First-principles data

Q: What does LDA give for ordered Sn<sub>0.5</sub>Ge<sub>0.5</sub> (P6<sub>3</sub>mc, #186) ((11-20) plane strained biaxially by +1.2%) (remark: without LO-TO splitting)?
A: The highest phonon wavenumber at q = 0 (without LO–TO splitting) is 239 1/cm.

Q: What does GFN1-xTB (tight binding) give for CSi<sub>3</sub> (R3m, #160) (-3% [0001] uniaxial strain, lateral dimensions fixed) (remark: doubtful: it relaxed to a cell whose proportions differ from the given one's by over 8%; without LO-TO splitting)?
A: The highest phonon wavenumber at q = 0 (without LO–TO splitting) is 686 1/cm.

Task: estimate the LDA result for In<sub>3</sub>Sn (Cmmm, #65) ((010) plane strained biaxially by -1.5%) (remark: without LO-TO splitting).
Answer: highest phonon wavenumber at q = 0 (without LO–TO splitting) 123 1/cm

Q: What does PBEsol give for ordered Ga<sub>0.5</sub>Al<sub>0.5</sub>N (P3m1, #156) (uniaxial [1-100] strain of -1%) (remark: without LO-TO splitting)?
A: The highest phonon wavenumber at q = 0 (without LO–TO splitting) is 702 1/cm.

Q: What does SevenNet-0 (machine-learned potential) give for niobium arsenide (I4<sub>1</sub>md, #109) (remark: without LO-TO splitting)?
A: The highest phonon wavenumber at q = 0 (without LO–TO splitting) is 217 1/cm.
In the lab, NbAs (I41md) shows a highest zone-centre phonon of 275 cm⁻¹ (body-centred tetragonal, non-centrosymmetric (C4v), single crystal, 300 K, Raman spectroscopy).

Q: What does LDA give for Ge<sub>2</sub>O<sub>8</sub>SiW (C2/m, #12) (remark: without LO-TO splitting)?
A: The highest phonon wavenumber at q = 0 (without LO–TO splitting) is 814 1/cm.

Task: estimate the LDA result for GeSiO4 (Cmmm) (remark: without LO-TO splitting).
Answer: highest phonon wavenumber at q = 0 (without LO–TO splitting) 894 1/cm

Q: What does PET-OMat-S (machine-learned potential) give for a 2D sheet of Nb<sub>4</sub>O<sub>5</sub>S<sub>3</sub> (remark: without LO-TO splitting)?
A: The highest phonon wavenumber at q = 0 (without LO–TO splitting) is 635 1/cm.

Task: estimate the PBEsol result for a 2D sheet of bismuth sulfide (biaxial strain ε<sub>∥</sub> = +3.6%) (remark: without LO-TO splitting).
Answer: highest phonon wavenumber at q = 0 (without LO–TO splitting) 243 1/cm

Task: estimate the PBEsol result for Ga<sub>2</sub>GeMgN<sub>4</sub> (I-4, #82) ((110) biaxial strain, ε<sub>∥</sub> = +3%, ε<sub>⊥</sub> = 0) (remark: without LO-TO splitting).
Answer: highest phonon wavenumber at q = 0 (without LO–TO splitting) 646 1/cm

Q: What does MACE-MPA-0 (machine-learned potential) give for BaCuO<sub>5</sub>RuY (P4mm, #99) (remark: without LO-TO splitting)?
A: The highest phonon wavenumber at q = 0 (without LO–TO splitting) is 536 1/cm.

Task: estimate the PBE result for rock-salt rubidium chloride (Fm-3m, #225) (remark: without LO-TO splitting).
Answer: highest phonon wavenumber at q = 0 (without LO–TO splitting) 104 1/cm
Measurements on RbCl (Fm-3m) find a highest zone-centre phonon of 118 cm⁻¹ (film, far-infrared transmission).

Task: estimate the SevenNet-l3i5 (machine-learned potential) result for AlInSe<sub>3</sub> (R32, #155) (remark: without LO-TO splitting).
Answer: highest phonon wavenumber at q = 0 (without LO–TO splitting) 259 1/cm

Task: estimate the MACE-MPA-0 (machine-learned potential) result for TaNb2C3 (Immm) (remark: without LO-TO splitting).
Answer: highest phonon wavenumber at q = 0 (without LO–TO splitting) 627 1/cm

Q: What does SevenNet-0 (machine-learned potential) give for tetragonal lanthanum dicarbide (remark: without LO-TO splitting)?
A: The highest phonon wavenumber at q = 0 (without LO–TO splitting) is 1668 1/cm.

Task: estimate the MACE-MPA-0 (machine-learned potential) result for zinc-blende GaAs (F-43m) (+4.5% uniaxial strain along [110]) (remark: without LO-TO splitting).
Answer: highest phonon wavenumber at q = 0 (without LO–TO splitting) 244 1/cm
In the lab, unstrained GaAs (F-43m) shows a highest zone-centre phonon of 269 cm⁻¹ (far-infrared ellipsometry).

Q: What does PBEsol give for Al<sub>3</sub>N<sub>6</sub>Sc<sub>2</sub>Y (C2/m, #12) (remark: without LO-TO splitting)?
A: The highest phonon wavenumber at q = 0 (without LO–TO splitting) is 710 1/cm.

Q: What does MACE-MPA-0 (machine-learned potential) give for YAl3O6 (R3) (remark: without LO-TO splitting)?
A: The highest phonon wavenumber at q = 0 (without LO–TO splitting) is 735 1/cm.

Q: What does SevenNet-l3i5 (machine-learned potential) give for Br<sub>2</sub>KTl (P-3m1, #164) (constrained to the KTlI<sub>2</sub> lattice) (remark: without LO-TO splitting)?
A: The highest phonon wavenumber at q = 0 (without LO–TO splitting) is 77 1/cm.

Q: What does PBE give for PbTiO3 (Amm2) (remark: without LO-TO splitting)?
A: The highest phonon wavenumber at q = 0 (without LO–TO splitting) is 592 1/cm.
When PbTiO3 (tetragonal perovskite, P4mm) is measured, the highest zone-centre phonon is 626.8 cm⁻¹ (ceramic, 300 K, unpolarised Raman).

Task: estimate the LDA result for In2PSb (P-4m2) (+1.2% shear strain between [100] and [001]) (remark: without LO-TO splitting).
Answer: highest phonon wavenumber at q = 0 (without LO–TO splitting) 287 1/cm

Q: What does r2SCAN give for AsMg<sub>2</sub>RbSe (I-4m2, #119) ((001) plane strained biaxially by -1.5%) (remark: without LO-TO splitting)?
A: The highest phonon wavenumber at q = 0 (without LO–TO splitting) is 331 1/cm.

Task: estimate the PBEsol result for cotunnite (lead chloride) (Pnma, #62) (uniaxial [100] strain of +0.8%) (remark: without LO-TO splitting).
Answer: highest phonon wavenumber at q = 0 (without LO–TO splitting) 220 1/cm

Task: estimate the PET-OMat-S (machine-learned potential) result for ordered Cs<sub>0.5</sub>K<sub>0.5</sub> (Pm-3m, #221) ((001) plane strained biaxially by -1%) (remark: without LO-TO splitting).
Answer: highest phonon wavenumber at q = 0 (without LO–TO splitting) 46 1/cm